formula  space group  case  method  remark  result  expt.
NbSn4S8Se2  C2/m, #12  -  r2SCAN+D3(BJ)  -  cell volume per atom 23 Å^3/atom  -
Y3GaO6  Cmc21, #36  uniaxial strain ε = +0.8% along [100]  HSE06 hybrid DFT  -  cell volume per atom 13 Å^3/atom  -
ordered CaCd0.5Zn0.5Se2  Pmm2, #25  -  r2SCAN meta-GGA  -  threshold energy for strong absorption (10 per micrometer) 3.302 eV; reflectivity at 589 nm 18.83 %; index of refraction at 589 nm 2.533; extinction coefficient κ (λ = 589 nm) 0.010; index of refraction at 193 nm 1.718; extinction coefficient κ (λ = 193 nm) 1.334  -
Ru2Ni4CoCu  C222, #21  in the unit cell of Ru2Ir4CoCu  HSE06 hybrid DFT  -  computed electronic band gap 0.0 eV  -
YTiNO2  I212121, #24  -  AM05  -  direction-averaged hole mass mh (harmonic mean) 0.836 m0  -
L10 FePt  -  at p = 4 GPa  GGA-PBEsol  -  cell volume per atom 13 Å^3/atom  FePt (P4/mmm) at ambient pressure: volume = 13.80 Å³/atom (diffraction)
Pb3Nb2O8  R-3m, #166  -  DFT-LDA  -  direction-averaged hole mass mh (harmonic mean) 0.887 m0  -
Ta3Cr5  Cmmm, #65  uniaxial strain ε = +3% along [010]  vdW-DF2  -  near-Fermi-level density of states (DOS, window half-width ≈ 0.2 eV) 0.682 states/eV per atom  -
TiAl8  I4/mmm, #139  -  r2SCAN meta-GGA  -  cell length a 8.592 Å; c 3.893 Å; volumetric mass density 3.048 g/cm^3; mean NN distance 2.791 Å  -
Co3Pt  I4/mmm  -4.5% uniaxial strain along [001], other dimensions held  GGA-PBEsol  -  mean NN distance 2.490 Å; shortest bond length from Co to its first coordination sphere 2.490 Å; maximum first-shell bond length around cobalt 2.550 Å  -
MnAu2Al  Pmmm, #47  -  HSE06 hybrid DFT  -  near-Fermi-level density of states (DOS, window half-width ≈ 0.4 eV) 0.267 states/eV per atom; maximum spin magnetic moment on a single atom 4.354 μB  -
Te  Pm-3m  -  vdW-DF2  -  cell volume per atom 37 Å^3/atom  Te (P3121): volume = 34.00 Å³/atom (diffraction)
Cu3Bi  I4/mmm, #139  in the unit cell of Ni3Bi  r2SCAN meta-GGA  -  computed electronic band gap 0.0 eV  -
BiSbTe3  -  2D form  HSEsol  -  ionization potential (IP) 5.5 eV  -
MgBeHg2Te4  P3m1, #156  -  r2SCAN0  -  cell volume per atom 31 Å^3/atom  -
NiAs-type AlAs  P63/mmc, #194  -  GFN1-xTB (tight binding)  doubtful: it relaxed to a cell whose proportions differ from the given one's by over 8%  cell volume per atom 17 Å^3/atom  AlAs (F-43m): volume = 22.67 Å³/atom (diffraction)
Ti3PtAu2  P4/mmm, #123  in the unit cell of Sc3PtAu2  DFT-LDA  -  near-Fermi-level density of states (DOS, window half-width ≈ 0.2 eV) 1.717 states/eV per atom  -
PtCu2Al3  P-3m1, #164  -  PET-OMat-S (machine-learned potential)  -  C44 30.60 GPa; Voigt-Reuss-Hill Poisson ratio ν_VRH 0.401; longitudinal sound speed in the polycrystalline material 4.652 km s⁻¹; transverse elastic wave velocity in the polycrystal 1.893 km s⁻¹; Debye characteristic temperature from elastic data 266.3 K  -
PbSi5Ge6  P3m1  at 0.5 GPa  BEEF-vdW  -  cell volume per atom 24 Å^3/atom  -
Hg3SbI3  Pm, #6  -  PET-OMAD-S (machine-learned potential)  -  Voigt–Reuss–Hill shear modulus 6.23 GPa; Hill-averaged Young's modulus 16.37 GPa; Voigt-Reuss-Hill Poisson ratio ν_VRH 0.314; longitudinal sound speed in the polycrystalline material 1.868 km s⁻¹; transverse elastic wave velocity in the polycrystal 0.972 km s⁻¹; Debye characteristic temperature from elastic data 94.89 K  -
C4H6Cl10Ge4  P-1  -  r2SCAN+D3(BJ)  -  direction-averaged hole mass mh (harmonic mean) 1.772 m0  -
KMgBiI6  P312, #149  +1% (0001) biaxial strain  GGA-PBEsol  -  cell volume per atom 43 Å^3/atom  -
Ni2CuTe6  C2/m, #12  -  PBEsol+DMFT  -  largest screened d-shell local moment in the paramagnetic phase 0.054 μB; maximum instantaneous local moment of a d shell 1.005 μB; QP mass enhancement 1.073  -
Na2YScTe4  P2/m, #10  -  HSE06 hybrid DFT  -  computed direct gap Eg,dir 1.639 eV; direction-averaged hole mass mh (harmonic mean) 0.319 m0  -
4H-Ag  P63/mmc, #194  -3% strain along [0001], no Poisson relaxation  r2SCAN meta-GGA  -  near-Fermi-level density of states (DOS, window half-width ≈ 0.2 eV) 0.261 states/eV per atom; ⟨vF⟩ 14.30 10⁵ m/s  -
Mn2CrPd6  Fmmm, #69  -  GGA-PBEsol  -  near-Fermi-level density of states (DOS, window half-width ≈ 0.2 eV) 0.929 states/eV per atom; degree of spin polarisation around EF 38.71 %; maximum spin magnetic moment on a single atom 3.708 μB  -
SrO4  C2/c, #15  -  r2SCAN meta-GGA  -  enthalpy of formation -1.1 eV per atom  -
SbP3N4  Cm  -  HSE06 hybrid DFT  doubtful: the gap is so narrow that the bands may be crossed or inverted  computed direct gap Eg,dir 0.150 eV  -
Pd3Ni3Ag2AuSn6  R3, #146  +2% biaxial strain parallel to (10-10), zero out-of-plane strain  HSEsol  -  near-Fermi-level density of states (DOS, window half-width ≈ 0.4 eV) 0.273 states/eV per atom; strain energy 12.05 meV per atom; mean biaxial stress (tension positive) 5.255 GPa  -
CuSc4AlTe8  P-42m, #111  -  evGW0@r2SCAN  -  computed electronic band gap 2.0 eV  -
Ba2IrPdIn4  Amm2, #38  -  PET-OMat-S (machine-learned potential)  -  cell volume per atom 28 Å^3/atom  -
Mo3Au  Pm-3n, #223  -  GGA-PBEsol  -  Voigt-Reuss-Hill Poisson ratio ν_VRH 0.363; longitudinal sound speed in the polycrystalline material 5.369 km s⁻¹; transverse elastic wave velocity in the polycrystal 2.487 km s⁻¹; Debye characteristic temperature from elastic data 333.9 K  -